Calculated properties

r2SCAN+U gives monoclinic strontium cobalt ruthenium oxide Sr2CoRuO6 (C2/m, No. 12) a mass density of 5.98 g cm⁻³ and a ΔE vs. competing phases of -16 meV/atom.

hybrid DFT (HSE06) gives β-MnO2 (P42/mnm, No. 136) a cell volume per atom of 9 Å³/atom. As measured, MnO2 (P42/mnm) has a volume of 9.30 Å³/atom (diffraction).

r2SCAN+U predicts that monoclinic AlCrSbO6 (C2/m, No. 12) has a heat of formation of -2.3 eV/atom.

DFT (PBE) gives rhombohedral Mg9S8F2 (R-3m, No. 166) a heat of formation of -1.7 eV/atom.

DFT (r2SCAN) predicts that hexagonal cobalt tungsten nitride CoWN2 (P63/mmc, No. 194) has a cell volume per atom of 10 Å³/atom.

r2SCAN+U predicts that Ca3Fe2Si3O12 (Ia-3d) has a heat of formation of -3.0 eV/atom. In the lab, Ca3Fe2Si3O12 (Ia-3d) shows a formation enthalpy of -5770 kJ/mol (andradite, 298 K, optimized from reaction equilibria, phase equilibria).

DFT (r2SCAN) gives tetragonal K2Ti2Sb2O (I4/mmm, No. 139) a heat of formation of -1.2 eV/atom.

DFT (r2SCAN) predicts that hexagonal intermetallic Au2In2Sn (P63/mmc, No. 194) has a net magnetization of 0.0 μB per atom.

DFT (PBE) gives triclinic NaBi3O4(IO3)2 (P1, No. 1) a cell volume per atom of 18 Å³/atom.

DFT (r2SCAN) predicts that trigonal GdCmO3 (P3m1, No. 156) has a maximum atomic magnetic moment μ_max of 6.84 μB, a magnetization of 0.00 T and an energy of the lowest non-ferromagnetic order relative to the ferromagnetic state of -16 meV per magnetic atom.

DFT (r2SCAN) predicts that Li2AgTl (F-43m) has a calculated bandgap of 0.0 eV.

r2SCAN+U gives monoclinic barium iron oxide BaFeO3 (C2/c, No. 15) a net magnetization of 0.0 μB per atom. When BaFeO3 (cubic perovskite, Pm-3m) is measured, the saturation moment per atom is 0.7 μB (powder, in a saturating field, magnetisation).

hybrid DFT (HSE06) gives monoclinic B7Se2 (C2/m, No. 12) a calculated bandgap of 0.0 eV.

DFT (PBE) predicts that hexagonal thorium aluminum carbide ThAl2C (P63/mmc, No. 194) has a net magnetization of 0.0 μB per atom.

DFT (r2SCAN) gives Sr7Ca9Ni2 (P-6m2) a mass density of 2.31 g cm⁻³ and a cohesive energy per atom of 2.25 eV/atom.

DFT (r2SCAN) predicts that Ba2La2Mn4O11 (Cmmm) has a cell volume per atom of 13 Å³/atom.